Task: estimate the DFT-HSE06 result for tetragonal Al2 Ge1 Pt2 Ta1 (I4/mmm) (remark: without LO-TO splitting).
Answer: ω$_{max}$(Γ) 331 1/cm

Task: estimate the MACE-MPA-0 (machine-learned potential) result for Sr2MgPb3 (Cm) (remark: without LO-TO splitting).
Answer: ω$_{max}$(Γ) 197 1/cm

Task: estimate the MACE-MPA-0 (machine-learned potential) result for tetragonal Fe1 Ni6 Sn1 (P4/mmm) (remark: without LO-TO splitting).
Answer: ω$_{max}$(Γ) 259 1/cm

Q: What does MACE-MPA-0 (machine-learned potential) give for orthorhombic Cd1 O4 Sn1 Zn1 (Pmma) (remark: without LO-TO splitting)?
A: The ω$_{max}$(Γ) is 635 1/cm.

Q: What does SevenNet-l3i5 (machine-learned potential) give for TaVGe (I4/mmm) (remark: without LO-TO splitting)?
A: The ω$_{max}$(Γ) is 317 1/cm.

Experimentally, PbS (Fm-3m) has a highest zone-centre phonon of 65.04 cm⁻¹ (300 K, zone-centre TO phonon).
Q: What does DFT-PBEsol give for B1 lead sulfide (remark: without LO-TO splitting)?
A: The ω$_{max}$(Γ) is 72 1/cm.

Q: What does SevenNet-0 (machine-learned potential) give for orthorhombic Al3 Co3 Mo1 W1 (Pmm2) (remark: without LO-TO splitting)?
A: The ω$_{max}$(Γ) is 375 1/cm.

Q: What does PET-MAD-S 1.6 (machine-learned potential) give for hexagonal As1 B1 Hf1 Ti1 (P6$_3$mc) (remark: without LO-TO splitting)?
A: The ω$_{max}$(Γ) is 576 1/cm.

Q: What does EAM (force field) give for Ta4Zr (I4/m) (remark: without LO-TO splitting)?
A: The ω$_{max}$(Γ) is 185 1/cm.

Task: estimate the DFT-HSE06 result for trigonal C5 Si2 Ta1 Ti2 (P3m1) (remark: without LO-TO splitting).
Answer: ω$_{max}$(Γ) 793 1/cm

Q: What does vdW-DF2 give for trigonal Hf1 S2 Se4 Zr2 (P3m1) (remark: without LO-TO splitting)?
A: The ω$_{max}$(Γ) is 291 1/cm.

Q: What does PET-OMat-S (machine-learned potential) give for monoclinic Ag3 F7 Mn1 (Cm) (remark: without LO-TO splitting)?
A: The ω$_{max}$(Γ) is 558 1/cm.